Computed values

KCr5S8 (space group C2/m, monoclinic), neutral interstitial K, 28-atom cell | SCAN+rVV10 (remark: not the ground state; doubtful: the moment doesn't fit the electron count, so bands are partly filled on this k-mesh) | computed maximum gap around the Fermi energy: 1.132 eV | computed E_LUMO − E_HOMO: 0.000 eV
Na2CdBr4 (space group Cmmm) | HISS+SOC | computed maximum gap around the Fermi energy: 4.799 eV | computed E_LUMO − E_HOMO: 4.799 eV
m-ZrO2, Ge replacing O (3-fold site), 1 in 16 | HISS | computed maximum gap around the Fermi energy: 2.728 eV | computed E_LUMO − E_HOMO: 2.047 eV; vs experiment: undoped ZrO2 (P21/c): band gap 5.5 eV
KCrS2 (space group R3m, rhombohedral) | HSE06 hybrid DFT | computed maximum gap around the Fermi energy: 2.459 eV | computed E_LUMO − E_HOMO: 2.459 eV | largest on-site spin moment: 3.041 μB; vs experiment: KCrS2 (R-3m): ordered moment 3.04 μB (for Cr, powder neutron diffraction)
KN2O2SF5 (space group P2_1/m, monoclinic), Cl replacing S, 1 in 4 | GW (G0W0@HSE06) | computed maximum gap around the Fermi energy: 4.842 eV | computed E_LUMO − E_HOMO: 4.842 eV
Li2CdSiO4 (space group Pmn2_1, orthorhombic), B replacing Si, 1 in 4 | GGA-PBEsol | computed maximum gap around the Fermi energy: 2.545 eV | computed E_LUMO − E_HOMO: 0.000 eV
Sr2SnO4 (space group P4_2/ncm, tetragonal), Pb replacing Sr, 1 in 8 | DSH | computed maximum gap around the Fermi energy: 4.776 eV | computed E_LUMO − E_HOMO: 4.776 eV; vs experiment: undoped Sr2SnO4 (Cmce): optical gap 4.6 eV (roughly, at an unstated temperature, by optical absorption)
CdCN2 (space group R-3m, rhombohedral), Ge replacing N, 6.25% Ge | SOGGA11-X | computed maximum gap around the Fermi energy: 1.597 eV | computed E_LUMO − E_HOMO: 0.000 eV | net μ_spin per cell: 1 μB | largest on-site spin moment: 0.288 μB
chalcopyrite ZnGeAs2 (space group I-42d, tetragonal) | HSE06 hybrid DFT | computed maximum gap around the Fermi energy: 1.032 eV | computed E_LUMO − E_HOMO: 1.032 eV; vs experiment: band gap 1.15 eV
ordered W0.5Mo0.5Se1.5Te0.5 (space group Pmm2, orthorhombic), As replacing Se (site 2 of 3), 1 in 12 | vdW-DF-cx | computed maximum gap around the Fermi energy: 0.533 eV | computed E_LUMO − E_HOMO: 0.000 eV
BaAg2GeSe4 (space group I222, orthorhombic), Ga replacing Ge, 1 in 4 | r2SCAN meta-GGA | computed maximum gap around the Fermi energy: 0.504 eV | computed E_LUMO − E_HOMO: 0.000 eV; vs experiment: undoped BaAg2GeSe4 (orthorhombic, I222): band gap 1.57 eV
CaInO2Cl (space group C2/m, monoclinic) | HSE06 hybrid DFT | computed maximum gap around the Fermi energy: 4.367 eV | computed E_LUMO − E_HOMO: 4.367 eV
K4ZnBi2 (space group C2221), Sb substituting for Bi, 1 in 8 | HSE06 hybrid DFT | computed maximum gap around the Fermi energy: 0.983 eV | computed E_LUMO − E_HOMO: 0.983 eV
TiSi4C5 (space group Cm, monoclinic), P replacing C (site 3 of 5), 4% P | HSE06 hybrid DFT | computed maximum gap around the Fermi energy: 2.110 eV | computed E_LUMO − E_HOMO: 0.000 eV
KH3Cu2Se2O10 (space group C2/m) | HSE06 hybrid DFT (remark: doubtful) | computed maximum gap around the Fermi energy: 3.889 eV
Y2Sc3InN6 (space group Pmmm), Al substituting for In, 1 in 4 | HSE06 hybrid DFT | computed maximum gap around the Fermi energy: 1.484 eV | computed E_LUMO − E_HOMO: 1.484 eV
LiH2AsOF6 (space group Imma), neutral F vacancy (site 1 of 2), 44-atom cell | GGA-PBEsol | computed maximum gap around the Fermi energy: 1.798 eV | computed E_LUMO − E_HOMO: 0.820 eV
ZrPtSSe3 (space group Pm, monoclinic), neutral antisite S on the Pt sublattice, 24-atom cell | r2SCAN0 | computed maximum gap around the Fermi energy: 1.669 eV | computed E_LUMO − E_HOMO: 1.669 eV
anticotunnite Cs2S, neutral Kr interstitial defect, 48-atom cell | GW (G0W0@r2SCAN) | computed maximum gap around the Fermi energy: 3.609 eV | computed E_LUMO − E_HOMO: 3.609 eV
CuAu-ordered CuInS2 (space group P-4m2), Ti substituting for In, 1 in 8 | r2SCAN meta-GGA | computed maximum gap around the Fermi energy: 0.301 eV | computed E_LUMO − E_HOMO: 0.245 eV; vs experiment: undoped CuInS2 (I-42d): band gap 1.53 eV (bulk)
CaMnCl6, isolated sheet | HSE06 hybrid DFT | computed maximum gap around the Fermi energy: 2.776 eV | computed E_LUMO − E_HOMO: 2.776 eV | largest on-site spin moment: 3.070 μB
GaAl3Sb4 (space group Cc), Zn substituting for Al (site 1 of 3), 1 in 12 | r2SCAN meta-GGA | computed maximum gap around the Fermi energy: 1.234 eV | computed E_LUMO − E_HOMO: 0.000 eV
orthorhombic BaSiO3, Se replacing O (site 2 of 3), 1 in 24 | GW (G0W0@r2SCAN) | computed maximum gap around the Fermi energy: 6.215 eV | computed E_LUMO − E_HOMO: 6.215 eV
In2Si2O7 (space group Fd-3m) | DD-PBE0 | computed maximum gap around the Fermi energy: 4.281 eV | computed E_LUMO − E_HOMO: 4.281 eV
In3AlAsSb3 (space group Amm2), Zn substituting for Al, 1 in 4 | HSE06 hybrid DFT | computed maximum gap around the Fermi energy: 0.259 eV | computed E_LUMO − E_HOMO: 0.000 eV
AgAlO2 (space group Pna2_1, orthorhombic), Sb replacing Al, 1 in 8 | HSE06 hybrid DFT | computed maximum gap around the Fermi energy: 2.370 eV | computed E_LUMO − E_HOMO: 2.370 eV; vs experiment: undoped AgAlO2 (Pna21): band gap 2.95 eV (powder)
BaIrPtO6 (space group P312), neutral Ba interstitial, 27-atom cell | r2SCAN meta-GGA | computed maximum gap around the Fermi energy: 0.974 eV | computed E_LUMO − E_HOMO: 0.000 eV
Ca2Nb2O7 (space group Fd-3m), C substituting for O (next to 4 Ca), 1 in 28 | GGA-PBEsol (remark: doubtful: the moment doesn't fit the electron count, so bands are partly filled on this k-mesh) | computed maximum gap around the Fermi energy: 0.831 eV | computed E_LUMO − E_HOMO: 0.000 eV; vs experiment: undoped Ca2Nb2O7 (phase not stated): band gap 4.3 eV (powder)
Y3BiO6 (space group R-3, rhombohedral), In replacing Y, 1 in 12 | HSEsol | computed maximum gap around the Fermi energy: 3.587 eV | computed E_LUMO − E_HOMO: 3.587 eV
Sr2ZnO3 (space group Pnma), Br substituting for O (site 1 of 3), 1 in 24 | HSE06 hybrid DFT | computed maximum gap around the Fermi energy: 3.785 eV | computed E_LUMO − E_HOMO: 0.000 eV
SbTeCl, neutral Sb-site vacancy in a sheet, 36-atom cell | HSE06+D3(BJ) | computed maximum gap around the Fermi energy: 1.221 eV | computed E_LUMO − E_HOMO: 0.598 eV | net μ_spin per cell: 1 μB | largest on-site spin moment: 0.204 μB
LaZn3N3 (space group P6_3/mmc, hexagonal), Al replacing Zn (4-fold site), 1 in 18 | GGA-PBEsol | computed maximum gap around the Fermi energy: 0.583 eV | computed E_LUMO − E_HOMO: 0.000 eV